Calculated properties

Within WC, CrCS in Pmn2_1, orthorhombic (remark: doubtful: the cell's symmetry or starting geometry may have kept it from a lower structure) is found to have an electronic density of states near the Fermi level (within about 0.2 eV) of 0.638 states/eV per atom.

Within optB86b-vdW, NiPd3SiGe3 in Pm, monoclinic (remark: doubtful: it includes the strain energy of another functional's geometry) is found to have a ΔE_f of -0.42 eV atom⁻¹.

Within DFT-PBE, the (100) surface of InGaAsSb in Pmm2 (10.9 Å film) is found to have a calculated minimum direct energy gap of 0.441 eV.

Within HSE06@PBE, a (110) slab of thortveitite-type In2Si2O7 (slab thickness = 5.1 Å) is found to have an IP of 8.64 eV.

the gallium aluminum arsenide GaAlAs2 in Pmc2_1, orthorhombic was studied in DFT (LDA), where its calculated widest gap in the density of states around E_F equals 0.672 eV and its calculated occupied-unoccupied gap equals 0.672 eV.

WMoSe4 in Pmma was studied in revTPSS (remark: doubtful: it includes the strain energy of another functional's geometry), where its ΔE_f equals -0.64 eV atom⁻¹.

Within DFT (LDA), P substituting for Te (site 3 of 4) in hexagonal GeSb4Te7 in P-3m1 (1 in 21) is found to have a substitutional energy of 0.92 eV.

An ultrathin sheet of niobium selenide NbSe2 was studied in GFN1-xTB (tight binding), where its electronic density of states near the Fermi level (within about 0.4 eV) equals 0.987 states/eV per atom.

Within DFT-HSE06, a Se-on-Te substitution in a sheet of tungsten telluride WTe2 (1-in-24 replacement) is found to have an IP of 5.03 eV.

In experiments on CdGeAs2 (I-42d), the formation enthalpy is -64.8 kJ/mol, or -0.168 eV/atom. chalcopyrite CdGeAs2 in I-42d was studied in DFT-PBEsol, where its ΔE_f equals -0.05 eV atom⁻¹.

Within DFT-PBE, a (11-20) slab of α-NiS in P6_3/mmc, hexagonal (slab thickness = 6.8 Å) (remark: doubtful: it includes the strain energy of another functional's geometry) is found to have a surface energy γ of 0.08 J/m2.

Within PET-OMAD-S (machine-learned potential), Al3Ga2AsSb4 in Cm, monoclinic is found to have a ΔE_f of -0.16 eV atom⁻¹.

Within DFT-PBE, a (110) slab of rock-salt HfN in Fm-3m, cubic (slab thickness = 11.3 Å) is found to have a surface energy γ of 2.66 J/m2.

Within PET-MAD-S 1.6 (machine-learned potential), a (11-20) slab of zirconium niobium carbide ZrNbC2 in R-3m, rhombohedral (slab thickness = 4.9 Å) is found to have a surface energy γ of 3.52 J/m2.

Within DFT-PBE, a (101) slab of intermetallic AlIn in P4/mmm, tetragonal (slab thickness = 10.3 Å) is found to have an electronic density of states near the Fermi level (within about 0.2 eV) of 0.479 states/eV per atom.

Measurements on TiO2 (P42/mnm) find an ionisation energy of 7.36 eV (single crystal, (001) face, photoelectron spectroscopy). A (001) slab of baddeleyite-type TiO2 (slab thickness = 7.4 Å) was studied in LDA+U (remark: doubtful: the cells may differ in a second way, such as a distortion that only some of them made, so their differences needn't come from the stated change), where its IP equals 7.76 eV.

A (11-20) slab of hafnium zirconium selenide HfZrSe4 in R-3m, rhombohedral (slab thickness = 7.4 Å) was studied in DFT-PBEsol, where its workfunction equals 4.85 eV.

Within DFT-PBE, a (001) slab of intermetallic MgZn in C2/m, monoclinic (slab thickness = 4.6 Å) is found to have a workfunction of 3.71 eV.

Within WC, a neutral Ba monovacancy in β-BaFe2S4 in I4/m, tetragonal (vs. pure elements, 28 atoms/cell) (remark: doubtful: it includes the strain energy of another functional's geometry) is found to have a formation enthalpy of 6.34 eV.

Nb2Se3Te in P3m1, trigonal (biaxially strained by +1% in the (0001) plane) was studied in PBE+D3(BJ) (remark: doubtful), where its electronic density of states near the Fermi level (within about 0.4 eV) equals 0.737 states/eV per atom.

intermetallic PtCu2Al2 in C2/m, monoclinic was studied in DFT-PBE, where its volume equals 13.7 Å3/atom.

A (110) slab of SiSe2 in I-42d, tetragonal (slab thickness = 8.5 Å) was studied in WC, where its IP equals 6.11 eV.

RuOs3GeSn3 in P1 was studied in MACE-MPA-0 (machine-learned potential), where its ΔE_f equals 0.19 eV atom⁻¹.

Within LDA+SOC, KGeI3 in R3m, rhombohedral is found to have an orientationally averaged effective hole mass (harmonic average) of 0.248 m_e.